| Compound | Symmetry | Case | Functional | Remark | Result | observed |
|---|---|---|---|---|---|---|
| μ-Nb6Ni7(0001) slab | - | - | RPBE | - | CO adsorption energy (RPBE) -2.00 eV | - |
| Sc2CoSi2(10-1) slab | C2/m | - | the study of adsorption in HSE06 (starting from r²SCAN's structures) | - | ΔE_H* (HSE06) -1.155 eV | - |
| ordered InAs0.75P0.25 | Pmm2 | tin atom occupying an indium lattice site (SnIn) | a hydrogen-like model (on r²SCAN+rVV10's band mass) | a hydrogen-like estimate | HSE06 energy separation between the deepest defect level and the nearest band edge 0.00 eV; E_C − E_D for Sn (HSE06) 0.00 eV | - |
| Ca2Zr3O8(100) slab | C2/m | slab: large | the study of adsorption in HSE06+D4 (starting from r²SCAN's structures) | - | energy change on fluorine adsorption using the HSE06 hybrid functional with Grimme's D4 dispersion 1.93 eV | - |
| Na6Sr18InRu5O36 | P-3 | - | r2SCAN meta-GGA | the magnetic order is undecided | net magnetic moment μ 0.20 μB/atom | - |
| Heusler MgNi2In | - | - | DFT (PBEsol) | - | G 44 GPa; modulus of elasticity 118 GPa | - |
| MgPd2Ag(101) slab | I4/mmm | - | DFT (PBEsol) | - | E_surf 1.60 J/m2 | - |
| AlTaO4 | C2/m | - | HSE06 hybrid DFT | - | theoretical min. direct gap 6.08 eV; theoretical electronic band gap E_g with SOC included 5.75 eV | - |
| chalcopyrite CdGeAs2 | I-42d | (110) surface | RPBE | relaxed again to a volume 12% larger than its try's | E_ad of H using RPBE 0.19 eV | - |
| Ba2LaNbO6 | C2/m | - | r²SCAN+rVV10 | - | density ρ 6.24 g/cm3; energy above the convex hull of competing phases -20 meV per atom; cohesive energy E_c 6.61 eV/atom | - |
| Hf3Al2N | P4_132 | - | r2SCAN meta-GGA | the magnetic order is undecided | maximum on-site magnetic moment 0.05 μ_B; saturation magnetization 0.05 T; magnitude of the spin polarization at the Fermi level 42 %; ferromagnetic stabilization energy relative to the lowest competing magnetic order 2 meV per magnetic atom | - |
| Th2Rh6H | Fm-3m | - | r2SCAN meta-GGA | - | ΔH_f -0.70 eV/atom | - |
| Ca2Hf3O8 | C2/m | aluminum in an interstitial position (Al_{i}) | the study of a defect (r²SCAN, against HSE06's band edges, with one trapped carrier's self-interaction removed) | - | mid-gap defect formation energy in the most favourable chemical-potential limit -1.54 eV; interstitial formation energy at mid-gap (elemental reference) -1.93 eV | - |
| HgCd3Te4 | P-43m | (100) surface | r²SCAN+rVV10 | - | E_surf 0.34 J/m2 | - |
| Sr2Mn(PO4)(P2O7) | P2_1/c | - | r²SCAN+U | - | bulk modulus B_0 68 GPa | - |
| yellow-phase CsSnI3 | Pnma | - | the study of doping limits (r²SCAN, against HSE06's band edges) | - | p-type pinning energy relative to the VBM 0.36 eV | - |
| Pr3Pt3Sb4 | I-43d | - | r2SCAN meta-GGA | - | cell volume per atom 24.9 Å³/atom | - |
| C2N2 | Pbca | - | r²SCAN+rVV10 | - | density ρ 1.35 g/cm3; energy above the convex hull of competing phases 748 meV per atom; cohesive energy E_c 5.53 eV/atom | - |
| Y2Ni2Al | Immm | - | r2SCAN meta-GGA | - | net magnetic moment μ 0.00 μB/atom | - |
| Ca3Co16AlO32 | C2 | - | r²SCAN+U | - | density ρ 4.63 g/cm3; energy above the convex hull of competing phases 94 meV per atom | - |
| YInS3 | P21/m | - | r2SCAN meta-GGA | - | cell volume per atom 27.8 Å³/atom | - |
| K2Pt(CN)4 | Pccn | - | r²SCAN+rVV10 | - | G 7 GPa; modulus of elasticity 18 GPa | - |
| SnSe2 | P2_1/c | - | HSE06 hybrid DFT | - | theoretical min. direct gap 1.66 eV | SnSe2 (CdI2 type (C6), P-3m1): smallest direct gap 1.62 eV (direct transition, optical absorption) |
| Ag32N | Pm-3m | no spin | r2SCAN meta-GGA | - | density ρ 10.20 g/cm3; cohesive energy E_c 2.83 eV/atom; total density of states (TDOS) at E_F 0.288 per eV per atom | - |
| SrAu5 | P6/mmm | (11-20) surface | r2SCAN meta-GGA | - | E_surf 0.85 J/m2 | - |
| Th5C4 | R-3m | - | r2SCAN meta-GGA | - | cell volume per atom 21.5 Å³/atom | - |
| CdAsP | Pna2_1 | - | r²SCANh | - | ΔH_f -0.16 eV/atom | - |
| α-SnTe | - | - | r2SCAN meta-GGA | - | cell volume per atom 32.9 Å³/atom | SnTe (Fm-3m): volume 31.55 Å³/atom (diffraction) |
| CuAu-ordered In0.5Ga0.5P | P-4m2 | - | r2SCAN meta-GGA | - | density ρ 4.47 g/cm3; energy above the convex hull of competing phases 29 meV per atom; cohesive energy E_c 3.43 eV/atom | - |
| TlCu4S3 | P4/mmm | - | r2SCAN meta-GGA | - | net magnetic moment μ 0.00 μB/atom | - |
| Cd2SiO4(11-20) slab | R-3 | - | r2SCAN meta-GGA | - | E_surf 0.79 J/m2 | - |
| Mn2Fe3Ga3 | Cmmm | - | r2SCAN meta-GGA | - | G 63 GPa; modulus of elasticity 163 GPa | - |